First-principles data

Within PET-OMat-S (machine-learned potential), WMoN$_{2}$ [P$\bar{3}$m1] is found to have a shear modulus (Hill average) of 221.9 GPa, a Young's modulus (Hill average) of 549.9 GPa, an elastic constant C11 of 567.3 GPa, an elastic constant C12 of 224.0 GPa, an elastic constant C13 of 216.1 GPa and an elastic constant C33 of 733.4 GPa.
Within DFT-PBEsol, Nb$_{2}$CrMnP$_{2}$ [Pmn2$_{1}$] is found to have a volume of 13.0 Å³ per atom.
Within DFT-r2SCAN, YPt$_{2}$CdP [P4/nmm] is found to have a volume of 19.4 Å³ per atom.
Nb was studied in DFT-r2SCAN, where its density of states within about 0.2 eV of the Fermi level equals 1.446 states/eV per atom and its mean Fermi velocity equals 5.843 10⁵ m/s.
TiMo4Cr3N8 [P3m1] was studied in DFT (LDA), where its density of states within about 0.4 eV of the Fermi level equals 0.559 states/eV per atom.
Within DFT-PBEsol, zinc-blende SiGe [F$\bar{4}$3m] is found to have a lattice constant a of 5.539 Å, a density of 3.937 g/cm³ and a mean distance to the nearest neighbour of 2.398 Å.
Ag$_{3}$AsO$_{4}$ [P$\bar{4}$3n] was studied in DFT-PBE, where its volume equals 15.1 Å³ per atom. In experiments on it, the volume is 14.31 Å³/atom (diffraction).
Sr$_{2}$ZnN$_{2}$ [I4/mmm] (with the lattice vectors of Ca$_{2}$ZnN$_{2}$) was studied in r2SCAN+rVV10, where its calculated band gap equals 0.79 eV.
Within BLYP, YTaO$_{4}$ [P$\bar{4}$m2] (remark: doubtful) is found to have a mean electron mass of 0.68 electron masses.
Within PET-OMat-S (machine-learned potential), Cd$_{2}$SnSe$_{2}$Te [P3m1] (3 GPa) is found to have a volume of 25.3 Å³ per atom.
Within DFT (LDA), InGa$_{2}$PAs$_{2}$ [Imm2] (-3% (001) biaxial strain) is found to have a volume of 22.5 Å³ per atom.
LaScO$_{3}$ [P3m1] was studied in PET-OMat-S (machine-learned potential) (remark: without LO-TO splitting), where its top optical phonon equals 578 cm⁻¹.
orthorhombic PtSi (uniaxially strained by +0.8% along [001]) was studied in DFT-PBE, where its calculated band gap equals 0.00 eV. In experiments on unstrained PtSi (B31, Pnma), the band gap is 0 eV (a metal, no gap).
rhombohedral LaGaO$_{3}$ was studied in DFT-PBE, where its calculated band gap equals 3.36 eV. When LaGaO3 (orthorhombic perovskite, Pnma) is measured, the band gap is 4.4 eV.
CuAlSe2 [Amm2] (+2% biaxial strain in the (001) plane) was studied in rev-vdW-DF2, where its longest distance from Al to its first shell of neighbours equals 2.650 Å and its strain normal to the (001) plane equals -1.222 %.
Within SCAN, HfTaNb$_{5}$N$_{7}$ [Cm] is found to have a density of states within about 0.4 eV of the Fermi level of 0.319 states/eV per atom.
Mg2CdZn3O6 [Cm] was studied in DFT-PBEsol, where its mean electron mass equals 0.20 electron masses.
Within DFT-PBEsol, CaLa$_{2}$BiO$_{6}$ [R$\bar{3}$] is found to have an energy of formation of -2.64 eV per atom.
Within PET-OMAD-S (machine-learned potential), Hf$_{2}$Ti$_{2}$C$_{3}$N [R3m] is found to have an energy of formation of -1.22 eV per atom.
YVAs$_{2}$ [P4/mmm] (-3% (001) biaxial strain) was studied in DFT-PBEsol, where its net moment equals 0.00 μB per atom.
Within MACE-MPA-0 (machine-learned potential), IrCuAl [P3m1] is found to have a lowest optical phonon at the zone centre (negative if imaginary) of 86.83 cm⁻¹.
Sr$_{3}$HfTi$_{2}$O$_{9}$ [P4/mmm] (8 GPa) was studied in r2SCAN0, where its calculated band gap equals 4.42 eV.
Within MS2, Ba$_{3}$Zr$_{2}$SnO$_{9}$ [Cmmm] (10 GPa) is found to have a calculated band gap of 4.15 eV.
Within MACE-MPA-0 (machine-learned potential), BaSnSO$_{6}$ [F$\bar{4}$3m] is found to have a longitudinal speed of sound in a polycrystal of 6.554 km/s, a transverse speed of sound in a polycrystal of 3.986 km/s and an elastic Debye temperature of 559.2 K.